DFT results

| formula | symmetry | system | method | V/N [A^3/atom] | experiment |
|---|---|---|---|---|---|
| BeCu2SnTe4 | I-42m | - | PET-OMAD-S (machine-learned potential) | 26.5 | - |
| vacancy-ordered double perovskite cesium hexachloroplumbate(IV) | - | - | AM05 | 34.7 | volume 31.57 Å³/atom (diffraction) |
| Al3NP2 | P3m1 | at 5 GPa | DFT (PBEsol) | 16.1 | - |
| NaCl-type magnesium selenide | - | - | DFT (LDA) | 19.6 | - |
| As3Ga3InP | Amm2 | - | PET-MAD-S 1.6 (machine-learned potential) | 23.6 | - |
| CsKHgO2 | I4mm | - | DFT (PBEsol) | 24.7 | - |
| yttrium orthovanadate (YVO4) | I4_1/amd | - | DFT (r2SCAN) | 13.3 | volume 13.28 Å³/atom (diffraction) |
| Ga2Sc | P6/mmm | - | hybrid DFT (HSE06) | 17.7 | Ga2Sc (Imma): volume 18.06 Å³/atom (diffraction) |
| Al2AsIn2N3 | Pm | -3% biaxial strain in the (001) plane | DFT (r2SCAN) | 14.8 | - |
| Au2BGaS4 | I-4 | - | r²SCAN+D4 | 18.3 | - |
| AlGa3N4 | Cm | - | DFT (PBEsol) | 11.1 | - |
| BCLa4Pd2Zn2 | I4/mmm | +2.4% uniaxial strain along [100] | r²SCAN+SOC | 23.5 | - |
| Ti6Al3CN2 | Cm | - | hybrid DFT (HSE06) | 13.2 | - |
| PtAg3 | Pm-3m | - | MACE-MPA-0 (machine-learned potential) | 17.2 | - |
| L12 Rh3Zr | - | - | PET-OMAD-S (machine-learned potential) | 14.8 | volume 14.68 Å³/atom (diffraction) |
| TiTaN | P4/nmm | - | DFT (PBEsol) | 12.4 | - |